At the MACE-MPA-0 (machine-learned potential) level, tetragonal ZrPdPtSi2 (#119) shows an atomic volume of 15.9 Å3/atom.

At the rev-vdW-DF2 level, orthorhombic NbVMo2Se6Te2 (#44) shows an atomic volume of 22.0 Å3/atom.

At the MACE-MPA-0 (machine-learned potential) level, CaNbO4 (P-1) shows an atomic volume of 14.6 Å3/atom.

According to r2SCAN meta-GGA, tetragonal HfRuPtSi2 (#119) has an atomic volume of 15.4 Å3/atom.

At the BEEF-vdW level, tetragonal Ag2TlInS4 (#82) shows an atomic volume of 26.6 Å3/atom.

According to DFT (PBEsol), monoclinic Nb4Ru (#12) has an atomic volume of 16.6 Å3/atom.

According to MACE-MPA-0 (machine-learned potential), cubic HfRuCoAl (#216) has an atomic volume of 14.6 Å3/atom.

At the r2SCAN meta-GGA level, NdRhSi3 (I4mm) shows an atomic volume of 17.4 Å3/atom.

At the PET-OMat-S (machine-learned potential) level, tetragonal Pb4SnS5 (#87) shows an atomic volume of 26.6 Å3/atom.

At the DFT (PBEsol) level, Ba2SrAg3O6 (C2/m) (remark: doubtful: it relaxed to a cell whose proportions differ from the given one's by over 8%) shows an atomic volume of 15.7 Å3/atom.

According to HSE06 hybrid DFT, rhombohedral Ir4Bi4TeS3 (#146) has an atomic volume of 20.4 Å3/atom.

When CdTe (F-43m) is measured, the volume is 34.01 Å³/atom (diffraction). At the r2SCAN meta-GGA level, hexagonal CdTe shows an atomic volume of 35.3 Å3/atom.